DFT results

Formula & Space group & System & lab value & Functional & Remark & Result \\
\hline
wurtzite magnesium telluride & P6_3mc, no. 186 & ε_biax = +2.4% in the (11-20) plane & unstrained MgTe (P63mc): volume 33.00 Å³/atom (diffraction) & GGA-PBE & - & volume per atom 35.4 Å3/atom \\
D022 niobium trialuminide & - & - & a = 3.841, c = 8.641 Å; NbAl3 (DO22, I4/mmm): density 4.5 g/cm³ (approximate) & GGA-PBEsol & - & lattice constant a 3.823 Å; c-axis lattice parameter 8.567 Å; crystallographic density D_x 4.611 g/cm^3; average nearest-neighbour interatomic distance 2.703 Å; minimum first-shell distance around Nb 2.703 Å; d_max from Nb to its first coordination shell 2.871 Å \\
Y2Sc2InN5 & R3m, no. 160 & uniaxial strain ε = -2.25% along [0001] & - & GGA-PBEsol & - & m_e* 0.34 m0 \\
ordered Sn0.25Si0.75 & R3m, no. 160 & - & - & DFT-LDA & doubtful: the gap is so narrow that the bands may be crossed or inverted & calculated band-gap energy 0.08 eV \\
Co2NI & P-4m2, no. 115 & - & - & GGA-PBEsol & without LO-TO splitting & highest Γ-point phonon frequency 606 cm^-1 \\
ScB3N4 & R3m & at 3 GPa & - & PET-OMat-S (machine-learned potential) & - & volume per atom 7.6 Å3/atom \\
ordered W0.5Mo0.5S3 & P4/mmm, no. 123 & - & - & r²SCAN & - & electronic density of states near the Fermi level (within about 0.2 eV) 0.617 states/eV per atom \\
ordered Cu4Zn0.5Cd0.5O5 & R-3m, no. 166 & - & - & MACE-MPA-0 (machine-learned potential) & without LO-TO splitting & highest Γ-point phonon frequency 417 cm^-1 \\
CoNi3Si8 & Cmmm, no. 65 & ε_biax = +1% in the (001) plane & - & GGA-PBE & - & electronic density of states near the Fermi level (within about 0.4 eV) 0.201 states/eV per atom \\
PbCdTe2 & R-3m & - & - & GGA-PBE & - & enthalpy of formation -0.43 eV/atom \\
Li3Ni2O2F3 & I4/mmm, no. 139 & - & - & PBE+U & - & largest single-site spin moment (m_max) 1.750 μB \\
w-BN & P63mc & -0.8% biaxial strain in the (10-10) plane & BN (hexagonal (h-BN), P63/mmc): smallest direct gap 6.4 eV (film, 300 K, photocurrent spectroscopy) & HSE06@PBE & - & calculated minimum direct band gap 9.999 eV \\
B2NP & P-6m2 & at 6 GPa & - & r2SCAN+rVV10 & - & ΔV/V -12.38 % \\
MnPSe3 (manganese selenophosphate) & C2/m, no. 12 & with the lattice vectors of MnPTe3 & unstrained MnPSe3 (R-3): band gap 2.29 eV (295 K, optical transmission) & DFT-LDA & - & calculated minimum direct band gap 0.294 eV \\
PdNi3Si4 & Pm, no. 6 & with the lattice vectors of PdNi3Ge4 & - & r²SCAN & - & electronic density of states near the Fermi level (within about 0.2 eV) 0.281 states/eV per atom \\
LuScGaAlO6 & Cm, no. 8 & - & - & MACE-MPA-0 (machine-learned potential) & - & incompressibility 121 GPa \\